Simulation summary

PBEsol gives HfTiO4 (P21) (-0.5% uniaxial strain along [100]) a computed direct band gap of 2.530 eV. LAK predicts that Si3Ge2Sn (Imm2) has a computed direct band gap of 0.586 eV. HSE06 gives YCd4AsO4 (P4/mmm) a computed direct band gap of 0.624 eV. TPSS predicts that ordered Ba0.5Ca0.5F2 (P4/mmm) (under biaxial strain of +3% in the (001) plane) has a computed direct band gap of 6.978 eV. Experiment gives LaF3 (P-3c1) at ambient pressure an optical gap of 10.1 eV (295 K, synchrotron VUV absorption edge). HSE06@PBE gives lanthanum fluoride (P-3m1) (at 12 GPa) (remark: doubtful) a computed direct band gap of 9.239 eV. PBEsol gives Li3N (P6/mmm) a computed direct band gap of 1.288 eV. LDA predicts that W3MoSe6Te2 (Pmm2) (+1% uniaxial strain along [001]) has a computed direct band gap of 0.838 eV. revPBE gives ordered Sn0.25Si0.75O2 (C2/m) (under biaxial strain of -3% in the (010) plane) a computed direct band gap of 3.662 eV. HSE06@PBE predicts that Suzuki phase Li6MgF8 (under biaxial strain of +2% in the (110) plane) has a computed direct band gap of 10.46 eV. HSE06 predicts that ordered Ca0.5Sr0.5TiO3 (Amm2) has a computed direct band gap of 4.004 eV. Experiment gives ZnS (P63mc) a band gap of 3.91 eV (2H, 2 K, gap at Gamma). rSCAN gives wurtzite zinc sulphide (P63mc) a computed direct band gap of 2.614 eV. GFN1-xTB (tight binding) gives GeSi5 (Imm2) a computed direct band gap of 0.780 eV. HSE06@PBE predicts that SnGe2O6 (C222) (at 5 GPa) has a computed direct band gap of 4.427 eV. optB88-vdW predicts that TiWO5 (I4mm) (at the lattice parameters of ZrWO5) has a computed direct band gap of 0.545 eV. revPBE predicts that ordered Hf0.75Ti0.25O2 (Immm) ([100] axis strained uniaxially by -3%) has a computed direct band gap of 2.711 eV. HSE06@PBE gives CsNaHI (P4mm) a computed direct band gap of 4.423 eV. SCAN gives hexabromodisilane (C2/m) a computed direct band gap of 4.566 eV. HSE06@PBE gives BeZnSTe (Cm) (+1.6% biaxial strain in the (001) plane, other dimensions held) a computed direct band gap of 2.627 eV. LDA gives a 2D sheet of ordered Sn0.5Ge0.5Se1.25S0.75 a computed direct band gap of 0.347 eV. HSE06@PBE predicts that CdSeO3 (Pnma) (+3.38% shear strain between [010] and [100]) has a computed direct band gap of 4.727 eV. In experiments on Mg0.4Zn0.6O (alloy, wurtzite, P63mc), the optical gap is 4.35 eV (film, 298 K, approximate, excitonic absorption edge, barrier layers, optical transmittance). HSE06@PBE gives ordered Mg0.4Zn0.6O (Cm) (uniaxially strained by +1.5% along [100], zero transverse strain) a computed direct band gap of 3.409 eV. PBEsol predicts that ordered Hf0.25Zr0.25Ti0.5O2 (C222) ([001] axis strained uniaxially by +1.2%) has a computed direct band gap of 2.224 eV. Experimentally, unstrained InGaZnO4 (R-3m) has a band gap of 3.5 eV (single crystal). HSEsol gives IGZO (R3m) ((0001) biaxial strain, ε∥ = +2%, ε⊥ = 0) a computed direct band gap of 2.724 eV. rSCAN predicts that In2ScBN4 (Cm) has a computed direct band gap of 0.928 eV. When SrS (Fm-3m) is measured, the smallest direct gap is 4.83 eV (NaCl type, single crystal, 2 K, direct gap at X point). GW (G₀W₀@PBE) gives rock-salt strontium sulfide a computed direct band gap of 4.594 eV. In the lab, Sb2Se3 (phase not stated) shows a smallest direct gap of 1.17 eV (polycrystal, stoichiometric). HSE06 predicts that Sb2Se3 (C2/m) (remark: doubtful: the step to a band edge, which was taken from another method's bands, may not hold here) has a computed direct band gap of 0.548 eV. As measured, unstrained TlInS2 (monoclinic layered, C2/c) has a smallest direct gap of 2.28 eV (300 K, optical measurements). HSE06@PBE predicts that TlSe-type thallium indium disulfide (I4/mcm) (+3% shear deformation between [001] and [100]) has a computed direct band gap of 1.431 eV. PBE0@PBE predicts that MoSeTe (P3m1) (under biaxial strain of +0.75% in the (0001) plane) has a computed direct band gap of 1.831 eV. Experimentally, InP (P63mc) has a band gap of 1.42 eV (nanostructure, 300 K, photoluminescence). HSE03 predicts that wurtzite InP (P63mc) has a computed direct band gap of 1.106 eV. HSE06@PBE predicts that ordered Mg0.25Hg0.375Zn0.375S (P3m1) has a computed direct band gap of 1.278 eV. HSE06 gives TiGe (P63mc) (at the lattice parameters of SnGe) a computed direct band gap of 1.182 eV. HSEsol gives a 2D sheet of GaHO2 a computed direct band gap of 4.269 eV.